DFT results

HfNbTi₂N₂ (space group Pm) by PET-MAD-S 1.6 (machine-learned potential) => V/N 13 Å3/atom
L21 HfCo₂Ga, uniaxial strain ε = -2% along [111] by PBEsol => V/N 13 Å3/atom
BaAuSi2P3 (space group P21/m) by SevenNet-0 (machine-learned potential) => V/N 25 Å3/atom
YSc₃C₂ (space group R-3m) by HSE06 => V/N 19 Å3/atom
La4Y2SnSiC2 (space group I4/mmm) by vdW-DF3-opt1 => V/N 25 Å3/atom
CoB₂ (space group Pmmn) by LDA => V/N 8 Å3/atom
Ta3Nb3S4 (space group Amm2) by vdW-DF2 => V/N 20 Å3/atom
CrB-type YSi by LDA => V/N 21 Å3/atom
TiTa₂W₃N₆ (space group P3m1) by r2SCAN => V/N 10 Å3/atom
Ni6SnSb (space group P-6m2) by LDA => V/N 12 Å3/atom
Al₂CTe (space group P-4m2) by r2SCAN => V/N 19 Å3/atom
PtB (space group I4/mmm) by PBEsol => V/N 14 Å3/atom [measured: PtB (P63/mmc): volume = 9.91 Å³/atom (diffraction)]
Zr₃SeTe₅ (space group P3m1), -0.8% biaxial strain parallel to (0001) by rVV10 => V/N 30 Å3/atom
Ga₂PSb (space group C2/m) by LDA => V/N 19 Å3/atom
KSnH (space group Ama2) by BEEF-vdW => V/N 30 Å3/atom
BaAl₂Te₄ (space group P4/nbm) by PBEsol+D3(BJ) => V/N 32 Å3/atom [measured: volume = 34.77 Å³/atom (diffraction)]